r²SCAN run on ordered Zn₀.₅Cd₀.₅Ga₂Se₄ (C2, #5) finished: ρ_calc = 5.137 g cm⁻³, average distance from each atom to its closest neighbor = 2.438 Å, cell length a = 8.023 Å, lattice parameter b = 10.91 Å, unit cell dimension c = 8.039 Å, lattice parameter β (conventional cell) = 90.04 °
PBE+D3(BJ) run on 1T-HfS2 (P-3m1) finished: ρ_calc = 6.211 g cm⁻³, average distance from each atom to its closest neighbor = 2.542 Å, cell length a = 3.607 Å, unit cell dimension c = 5.758 Å, S-site bond length averaged over the 3 nearest neighbours = 2.542 Å [experiment: density 6.03 g/cm³ (hexagonal, theoretical density), a = 3.635 Å (CdI2 type)]
PBEsol run on K4AgAuSbP (Cm) finished: ρ_calc = 4.216 g cm⁻³, average distance from each atom to its closest neighbor = 2.921 Å, cell length a = 7.793 Å, lattice parameter b = 10.11 Å, unit cell dimension c = 6.141 Å, lattice parameter β (conventional cell) = 90.52 °
PBE run on LaPtIn (P6̄2m, #189) finished: ρ_calc = 10.20 g cm⁻³, average distance from each atom to its closest neighbor = 2.975 Å, cell length a = 7.763 Å, unit cell dimension c = 4.199 Å, Pt-site bond length averaged over the 9 nearest neighbours = 3.047 Å [experiment: a = 7.699, c = 4.133 Å (hexagonal ZrNiAl-type, 300 K, powder XRD)]